DFT results

monoclinic Cr3Ru3P2 (chromium ruthenium phosphide) in Pm, #6, +1% isotropic strain within the (010) plane; PET-MAD-S 1.6 (machine-learned potential); volume 12.8 Å³/atom
8H-SiC, +3% isotropic strain within the (10-10) plane; PET-OMat-S (machine-learned potential); volume 11.0 Å³/atom [measured: unstrained SiC (8-layer polytype, P63mc): volume 10.34 Å³/atom (diffraction)]
monoclinic Al2B3N4P in Cm, #8, at 6 GPa; DFT (LDA); volume 9.9 Å³/atom
hexagonal RhCo intermetallic in P-6m2, #187; DFT (PBEsol); volume 12.3 Å³/atom
cubic CuLi2Sb (copper lithium antimonide) in Fm-3m, #225; DFT (r2SCAN); volume 15.8 Å³/atom
Zn6Se5Te in P3m1; DFT (LDA); volume 22.5 Å³/atom
Ag2MnV3O8 in P31c; PBE+U; volume 13.2 Å³/atom
tetragonal ZrMoO5 (zirconium molybdenum oxide) in I4mm, #107; CHGNet 0.3.0 (machine-learned potential); volume 20.0 Å³/atom
trigonal GeBi3SbTe7 in P3m1, #156; DFT (LDA); volume 31.0 Å³/atom
NaPSeTe in P3m1, at 4.5 GPa; DFT (PBEsol); volume 27.4 Å³/atom
trigonal WTiSeTe3 in P3m1, #156, at 1 GPa; rev-vdW-DF2; volume 24.3 Å³/atom
chalcopyrite CuAlSe2 in I-42d, #122; PET-MAD-S 1.6+D3(BJ) (machine-learned potential); volume 21.3 Å³/atom [measured: volume 21.54 Å³/atom (diffraction)]
cubic RbPbF3 (rubidium lead fluoride) in Pm-3m, #221, at 2 GPa; DFT (LDA); volume 19.9 Å³/atom
orthorhombic CaPb5SnGeO2 in Amm2, #38; DFT (PBEsol); volume 24.0 Å³/atom
monoclinic SnGeSb4Se8 in Cm, #8, +1% uniaxial strain parallel to [100]; DFT (PBE); volume 29.3 Å³/atom
triclinic TiGeSi2N4O2 in P1, #1; DFT (PBE); volume 13.8 Å³/atom
rhombohedral CoNi4Si10 (cobalt nickel silicide) in R-3m, #166, -2.4% isotropic strain within the (0001) plane; DFT (LDA); volume 12.3 Å³/atom
tetragonal Fe4Co3Ni intermetallic in I4/mmm, #139, +1.2% isotropic strain within the (100) plane; PET-OMat-S (machine-learned potential); volume 11.6 Å³/atom
rhombohedral ScLuO3 (scandium lutetium oxide) in R-3c, #167; SevenNet-l3i5 (machine-learned potential); volume 13.4 Å³/atom
tetragonal YbSnWO6 (ytterbium tin tungsten oxide) in P4mm, #99, at 6 GPa; SevenNet-0 (machine-learned potential); volume 13.4 Å³/atom
monoclinic Ca2CoReO6 (calcium cobalt rhenium oxide) in P2_1/c, #14; PBE+U; volume 11.8 Å³/atom
hexagonal InNi2Sb (indium nickel antimonide) in P-6m2, #187; vdW-DF-cx; volume 17.0 Å³/atom
orthorhombic Pb2SbVO6 in Amm2, #38; PET-MAD-S 1.6 (machine-learned potential); volume 17.3 Å³/atom
tetragonal MgGeO3 in I4/mcm, #140, at 5 GPa; SevenNet-l3i5 (machine-learned potential); volume 9.6 Å³/atom [measured: MgGeO3 (C2/c) at ambient pressure: volume 10.88 Å³/atom (293 K, diffraction)]
CdZn2SSe2 in P3m1, at 1.5 GPa; Stillinger-Weber (force field); volume 23.0 Å³/atom
antiperovskite Sc3BPb; DFT (LDA); volume 19.1 Å³/atom [measured: volume 19.75 Å³/atom (diffraction)]
ScTaO4 in P-4m2; PET-MAD-S 1.6 (machine-learned potential); volume 10.5 Å³/atom
orthorhombic PbZn2SeTe2 in Imm2, #44; DFT (r2SCAN); volume 31.8 Å³/atom
trigonal PdCu5Sn6 intermetallic in P-3m1, #164; DFT (r2SCAN); volume 18.8 Å³/atom
monoclinic Ta6WB7 (tantalum tungsten boride) in C2/m, #12; DFT (r2SCAN); volume 11.9 Å³/atom
trigonal ZnS (zinc sulfide) in P3_121, #152; DFT (PBE); volume 16.7 Å³/atom [measured: ZnS (16-layer polytype, P63mc): volume 19.78 Å³/atom (diffraction)]
monoclinic Y6ScInN8 (yttrium scandium indium nitride) in P2/m, #10, -0.5% isotropic strain within the (001) plane; DFT (PBE); volume 14.0 Å³/atom